| Crystal | Symmetry | Case | Method | Remark | Result | expt. |
|---|---|---|---|---|---|---|
| NaYSe2 | No. 166 | on the lattice of NaYS2 | DFT-PBE | - | calculated bandgap 1.5 eV | - |
| InAlAsSb | No. 160 | - | DFT-PBE | - | a 4.357 angstrom; lattice parameter c 21.57 angstrom; ρ_calc 4.756 g/cc; mean nearest-neighbor separation 2.641 angstrom | - |
| InSn3 | No. 225 | -0.8% uniaxial strain along [111] | DFT-PBEsol | - | density of states N(E) averaged over approximately EF ± 0.2 eV 0.581 states/eV per atom; E_strain 0.341 meV atom⁻¹; tension-positive uniaxial stress -0.161 GPa | - |
| Na6Li2CrO6 | No. 148 | - | PBE+U | - | calculated E_CBM − E_VBM over the mesh k-points only (may exceed the true Eg, taken as 0 if below 0.1 eV) 0.97 eV | - |
| CoNiGeSi | No. 4 | -0.5% biaxial strain in the (010) plane | DFT (LDA) | - | calculated bandgap 0.0 eV | - |
| Eu6Ni16Si7 | Fm-3m | - | PBE+U | - | a 11.93 angstrom | - |
| MnP2GeSe6 | - | freestanding sheet | DFT-PBEsol | - | net magnetization 0.5 Bohr magnetons per atom | - |
| In2GaAl3N6 | No. 8 | -0.75% biaxial strain in the (001) plane | PBE+D3 | - | electron band mass 0.19 m₀ | - |
| LaYO3 | No. 156 | - | DFT-PBE | - | a 3.812 angstrom; lattice parameter c 6.049 angstrom; ρ_calc 6.017 g/cc; mean nearest-neighbor separation 2.329 angstrom | - |
| Cd2ZnSeTe2 | Imm2 | +6.75% shear strain between [010] and [001] | HSE06@PBE | - | calculated bandgap 1.4 eV | - |
| TiFeTe4 | P2/m | - | HSE03 | - | maximum site-projected spin moment 3.030 μB | - |
| CsBaI3 | No. 221 | - | AM05 | - | polycrystalline shear modulus in the Voigt-Reuss-Hill approximation 5.04 GPa; Hill Young's modulus EH 13.66 GPa; elastic modulus C11 38.96 GPa; elastic modulus C12 3.93 GPa; elastic modulus C44 1.41 GPa | - |
| SrLaInO4 | No. 107 | - | DFT-PBE | - | hole effective mass mh* harmonically averaged over directions 0.756 m₀ | - |
| ZnPbO2 | - | freestanding sheet | DFT-PBE | - | lowest zone-centre optic mode frequency (negative when imaginary) 129.7 1/cm | - |
| ordered Zr0.5Hf0.5O2 | No. 115 | +1% biaxial strain in the (001) plane | SCAN | - | calculated lowest direct band-gap energy E_dir 4.696 eV | - |
| WMo2 | No. 12 | +2% biaxial strain in the (001) plane | PET-OMAD-S (machine-learned potential) | - | volume per atom 16 Å³/atom | - |
| ordered Si0.5Sn0.5 | No. 15 | - | PBE0@PBE | - | calculated lowest direct band-gap energy E_dir 1.482 eV | - |
| ordered Ge2.5Si0.5C | No. 160 | - | AM05 | - | density of states N(E) averaged over approximately EF ± 0.2 eV 0.088 states/eV per atom | - |
| WTiO4 | No. 65 | - | PET-OMat-S (machine-learned potential) | doubtful: it relaxed to a cell whose proportions differ from the given one's by over 8% | lowest zone-centre optic mode frequency (negative when imaginary) -278.5 1/cm | - |
| KLaHfTiO6 | Pmm2 | -1.2% biaxial strain in the (100) plane | DFT-PBEsol | doubtful | hole effective mass mh* harmonically averaged over directions 2.125 m₀; E_strain 4.204 meV atom⁻¹ | - |
| TiTaO4 | No. 115 | - | DFT-r2SCAN | - | ρ_calc 7.902 g/cc; mean nearest-neighbor separation 1.971 angstrom; a 3.464 angstrom; lattice parameter c 5.128 angstrom; ⟨dNN⟩ (Ti site, 4-fold coordination) 1.991 angstrom | - |
| GaInN2 | P4/nmm | - | DFT-PBEsol | - | calculated lowest direct band-gap energy E_dir 0.753 eV | In0.5Ga0.5N (alloy, wurtzite, P63mc): band gap 1.75 eV (film, 295 K, optical absorption) |
| Cd3SeTe2 | No. 119 | -2.4% uniaxial strain along [100] | PET-OMAD-S (machine-learned potential) | - | volume per atom 32 Å³/atom | - |
| PtNi3GeSi3 | No. 6 | - | PET-OMat-S (machine-learned potential) | without LO-TO splitting | maximum zone-center phonon frequency (no LO-TO splitting) 405 1/cm | - |